Calculated properties

| Formula | Space group | Theory | Remark | Result | experiment |
|---|---|---|---|---|---|
| Zn₄TeSe₃ | P4̄3m, no. 215 | DFT-PBEsol | doubtful | ε_∞ (isotropic average) 7.993 | - |
| Sc₂In₂AlN₅ | R3m, no. 160 | DFT-PBEsol | - | ε_∞ (isotropic average) 9.254; orientationally averaged refractive index in the long-wavelength limit 3.042 | - |
| beta-quartz GeO2 | P6222 | DFT-PBE | - | ε_∞ (isotropic average) 2.804 | GeO2 (P42/mnm): electronic permittivity 4.1 (in the basal plane) |
| KLiSnN₂ | P4̄m2, no. 115 | DFT-PBEsol | doubtful | ε_∞ (isotropic average) 6.140; orientationally averaged refractive index in the long-wavelength limit 2.478 | - |
| HfSnO₄ | P2₁2₁2, no. 18 | DFT-PBEsol | - | ε_∞ (isotropic average) 4.684; orientationally averaged refractive index in the long-wavelength limit 2.164 | - |
| B₄PN₃ | P4̄3m, no. 215 | DFT-PBE | - | ε_∞ (isotropic average) 6.098 | - |
| SnGe₃O₈ | C2, no. 5 | DFT-PBEsol | - | ε_∞ (isotropic average) 3.186; orientationally averaged refractive index in the long-wavelength limit 1.785 | - |
| smithsonite (zinc carbonate) | - | PBE+U | - | ε_∞ (isotropic average) 3.386; orientationally averaged refractive index in the long-wavelength limit 1.840; birefringence (n_e − n_o) -0.248 | refractive index 1.7, size of the birefringence 0.23 (smithsonite, at 589 nm) |
| Al₂GaB₃N₃As₃ | P6̄2m, no. 189 | PBE+D3(BJ) | doubtful | ε_∞ (isotropic average) 12.40; orientationally averaged refractive index in the long-wavelength limit 3.522 | - |
| Ba₆N₂BiSb | P6̄m2, no. 187 | DFT-r2SCAN | doubtful | ε_∞ (isotropic average) 9.249; orientationally averaged refractive index in the long-wavelength limit 3.041 | - |
| SrPb₂Ti₃O₉ | P4mm, no. 99 | DFT-PBE | - | ε_∞ (isotropic average) 5.984; orientationally averaged refractive index in the long-wavelength limit 2.446 | - |
| Cd2HfSiO6 | Cm | DFT-PBEsol | - | ε_∞ (isotropic average) 4.979; orientationally averaged refractive index in the long-wavelength limit 2.231 | - |